DFT results

With r2SCAN, we obtain for tetragonal WGeSi (space group P4/nmm) a compression modulus of 208 GPa.
Calculations on matlockite-type BaFCl (at a pressure of 3 GPa) with PBEsol yield an elastic stiffness c33 of 86.18 GPa, an elastic stiffness c44 of 22.14 GPa, a Poisson's ratio (Hill) of 0.334, a longitudinal acoustic velocity (polycrystalline average) of 4.351 km s⁻¹, a v<sub>t</sub> (polycrystal) of 2.172 km s⁻¹ and a Debye temperature from elastic constants of 260.7 K. Experiment gives BaFCl (P4/nmm) at ambient pressure a C33 of 65.6 GPa (sound velocities) and a C44 of 20.4 GPa (sound velocities).
With HSE06@PBE, we obtain for BeSO4 (space group I-4) a theoretical lowest direct band-gap energy E<sub>dir</sub> of 9.216 eV.
With PBE, we obtain for face-centered cubic Li a cell volume per atom of 19.7 Å³ per atom. Experimentally, it has a volume of 21.35 Å³/atom (diffraction).